Computed values

At the rev-vdW-DF2 level, CdCu2O4Pb [P4mm] shows an average volume per atom of 14.6 A^3/atom. According to GFN1-xTB (tight binding), ordered Ga0.75Al0.25As [Cm] (+3% uniaxial strain along [001]) has an average volume per atom of 23.7 A^3/atom. According to MACE-MPA-0 (machine-learned potential), Ni3Pd4 [R-3m] (+1% biaxial strain in the (0001) plane) has an average volume per atom of 13.8 A^3/atom. At the PBEsol level, BaO6SrZr2 [P4/mmm] (+2.4% uniaxial strain along [001]) shows an average volume per atom of 14.5 A^3/atom. According to GFN1-xTB (tight binding), Bi5SbSe4Te5 [Cm] (-1.2% biaxial strain in the (001) plane) has an average volume per atom of 27.9 A^3/atom. At the PBEsol level, ordered In0.375Al0.625N [P3m1] shows an average volume per atom of 12.3 A^3/atom. According to PBEsol, ordered InCl0.75Br0.25 [P4/mmm] has an average volume per atom of 26.7 A^3/atom. At the MACE-MPA-0 (machine-learned potential) level, LuO7ScSi2 [C2] (+1.2% biaxial strain in the (100) plane) shows an average volume per atom of 12.4 A^3/atom. According to PBEsol, pyrochlore Hg2Nb2O7 has an average volume per atom of 13.0 A^3/atom. At the PBEsol level, InBP2 [R3m] (at 1.5 GPa) shows an average volume per atom of 17.5 A^3/atom. At the rigid-ion Morse (force field) level, SnSi3O8 [Cmmm] shows an average volume per atom of 9.2 A^3/atom. According to PET-OMAD-S (machine-learned potential), chromium tetraboride (CrB4) [Immm] (+1% biaxial strain in the (010) plane) has an average volume per atom of 7.4 A^3/atom. Experiment gives unstrained CrB4 (Immm) a volume of 7.45 Å³/atom (diffraction). At the PBEsol level, Al4CdMgO8 [F-43m] shows an average volume per atom of 10.1 A^3/atom. According to GFN1-xTB (tight binding), InGa3O6 [R32] has an average volume per atom of 11.0 A^3/atom. At the r2SCAN level, MgPbS2 [P3m1] shows an average volume per atom of 28.2 A^3/atom. At the PBE level, AgSi3 [P-6m2] shows an average volume per atom of 15.7 A^3/atom. At the PBEsol level, LuTi5 [P6/mmm] shows an average volume per atom of 19.2 A^3/atom. At the MACE-MPA-0 (machine-learned potential) level, CoNiRu2Si8 [C2/m] (+2% biaxial strain in the (001) plane) shows an average volume per atom of 14.3 A^3/atom. According to PBEsol, CrMoN2 [P3m1] (-0.5% biaxial strain in the (0001) plane) has an average volume per atom of 8.8 A^3/atom. At the PET-OMat-S (machine-learned potential) level, FeNi6Pt [P4/mmm] (+4.5% biaxial strain in the (001) plane) shows an average volume per atom of 11.9 A^3/atom. At the MACE-MPA-0+D3(BJ) (machine-learned potential) level, SSb2SeTe [R3m] (+1.5% biaxial strain in the (0001) plane) shows an average volume per atom of 26.9 A^3/atom. According to PBE, Sn2Te3Zn [P-3m1] has an average volume per atom of 29.5 A^3/atom. According to PET-OMat-S+D3(BJ) (machine-learned potential), AlAs2Ga5P4 [Cm] (-3% biaxial strain in the (100) plane) has an average volume per atom of 20.3 A^3/atom. At the GFN1-xTB (tight binding) level, ordered Ge0.75Si0.25 [P-3m1] (+1.6% uniaxial strain along [0001]) shows an average volume per atom of 23.9 A^3/atom.